Computed values

1. AsBaPd2Sn (P4/nmm): DFT (r2SCAN) volume per atom 22.5 Å3/atom
2. InLaPdZn2 (Imm2): DFT (r2SCAN) volume per atom 21.1 Å3/atom
3. CoNi2Cu (R-3m): DFT (r2SCAN) volume per atom 10.8 Å3/atom
4. MgPd6Ag5 (Cmmm): DFT (r2SCAN) volume per atom 15.9 Å3/atom
5. NOY2 (R-3m): DFT (r2SCAN) volume per atom 14.2 Å3/atom
6. CaO2Zn (Pna21): DFT (r2SCAN) volume per atom 14.1 Å3/atom
7. K4O4Pb (P-1): DFT (r2SCAN) volume per atom 20.8 Å3/atom [lab value: volume 20.79 Å³/atom (diffraction)]
8. Ac3Rb4S8Y (R-3m): r²SCAN+rVV10 volume per atom 31.1 Å3/atom